First-principles data

In the lab, unstrained CaS (Fm-3m) shows a volume of 23.03 Å³/atom (diffraction). PET-OMAD-S (machine-learned potential) gives rock-salt calcium sulfide (+1% [001] uniaxial strain) an average volume per atom of 22.5 Å3/atom.

In the lab, Li2AuGa (F-43m) shows a volume of 14.81 Å³/atom (diffraction). PBE predicts that Li2AuGa (F-43m) has an average volume per atom of 15.3 Å3/atom.

Experimentally, unstrained Mg2SiO4 (Pnma) has a volume of 10.33 Å³/atom (298 K, diffraction). rigid-ion Morse (force field) predicts that Mg2SiO4 (P-3m1) (-3% biaxial strain in the (10-10) plane) has an average volume per atom of 10.5 Å3/atom.

PBEsol gives MnFe$_{2}$Pd$_{4}$Ni$_{5}$ intermetallic (No. 99) ((110) in-plane biaxial strain of -1.2%) an average volume per atom of 12.1 Å3/atom.

Experimentally, unstrained SiO2 (P3121) has a volume of 12.56 Å³/atom (diffraction). Vashishta (force field) gives α-quartz silica (No. 152) ((0001) in-plane biaxial strain of -1%) an average volume per atom of 12.4 Å3/atom.

SevenNet-l3i5+D3(BJ) (machine-learned potential) predicts that ZnInGaO4 (R3m) has an average volume per atom of 11.9 Å3/atom.

r2SCAN gives half-Heusler YNiBi an average volume per atom of 22.4 Å3/atom.

Experiment gives TiSi2 (Fddd) a volume of 14.14 Å³/atom (diffraction). PBE gives TiSi$_{2}$ (titanium disilicide) (No. 225) an average volume per atom of 17.5 Å3/atom.

Measurements on NiSi2 (Fm-3m) find a volume of 13.17 Å³/atom (diffraction). r²SCAN+rVV10 predicts that NiSi$_{2}$ (nickel disilicide) (No. 225) has an average volume per atom of 12.9 Å3/atom.

PBE predicts that SmCo4C (P6/mmm) has an average volume per atom of 12.3 Å3/atom.

PBE+U predicts that the gadolinium iron carbide GdFe$_{4}$C (No. 191) has an average volume per atom of 12.7 Å3/atom.

Experimentally, Ag3Sn (Pmmn) has a volume of 18.49 Å³/atom (diffraction). PET-OMAD-S (machine-learned potential) predicts that Ag$_{3}$Sn intermetallic (No. 187) has an average volume per atom of 18.8 Å3/atom.

PET-MAD-S 1.6 (machine-learned potential) predicts that ordered Ta$_{0.5}$Nb$_{0.5}$Se$_{4}$ (No. 89) has an average volume per atom of 23.0 Å3/atom.

rVV10 predicts that the sodium platinum hydride Na$_{2}$PtH$_{6}$ (No. 225) ((001) in-plane biaxial strain of +2%) has an average volume per atom of 10.9 Å3/atom.

PBEsol predicts that the calcium magnesium sulfide CaMgS$_{2}$ (No. 74) has an average volume per atom of 19.9 Å3/atom.

In the lab, CaZrO3 (Pm-3m) shows a volume of 12.99 Å³/atom (diffraction). MACE-MPA-0 (machine-learned potential) predicts that CaZrO3 (P4mm) (remark: doubtful: it relaxed to a cell whose proportions differ from the given one's by over 8%) has an average volume per atom of 15.3 Å3/atom.